Calculated properties

tetragonal BaO2 (I4/mmm)
functional: PET-OMat-S (machine-learned potential)
V/N: 17.3 Å³ per atom
measured: volume 16.33 Å³/atom (diffraction)

Ba2TiSnO6 (Amm2), uniaxial [001] strain of +2%
functional: SevenNet-l3i5+D3(BJ) (machine-learned potential)
V/N: 14.0 Å³ per atom

LiCoF4 (P2_1/c), collinear AFM, moments changing sign from one (001) plane to the next
functional: PBE
V/N: 11.2 Å³ per atom
measured: LiCoF4 (P21/c): volume 10.65 Å³/atom (diffraction)

Ga4NPAs2 (Amm2), ordered, space group Imm2, 50% unlike pairs
functional: PET-OMat-S (machine-learned potential)
V/N: 19.7 Å³ per atom

orthorhombic TiNiSi (Pnma)
functional: SevenNet-l3i5 (machine-learned potential)
V/N: 13.2 Å³ per atom
measured: volume 13.19 Å³/atom (diffraction)

Mg2AsCl (R3m)
functional: PBEsol
V/N: 25.9 Å³ per atom

CdHgS2 (Cm), uniaxial [100] strain of +0.5%
functional: Stillinger-Weber (force field)
V/N: 25.0 Å³ per atom

Cu4SeTe3 (P-6m2)
functional: PBEsol
remark: doubtful
V/N: 18.9 Å³ per atom

L21 Cu2NiSn
functional: PBEsol
V/N: 13.3 Å³ per atom
measured: volume 13.26 Å³/atom (diffraction)

TiPdNi2Si4 (Pm), -2% (001) biaxial strain
functional: LDA
V/N: 12.9 Å³ per atom

fluorite-type CoSi2
functional: CHGNet 0.3.0 (machine-learned potential)
V/N: 12.9 Å³ per atom
measured: volume 12.87 Å³/atom (diffraction)

BC2P (Pmm2)
functional: SevenNet-l3i5 (machine-learned potential)
remark: doubtful: it relaxed to a cell whose proportions differ from the given one's by over 8%
V/N: 8.5 Å³ per atom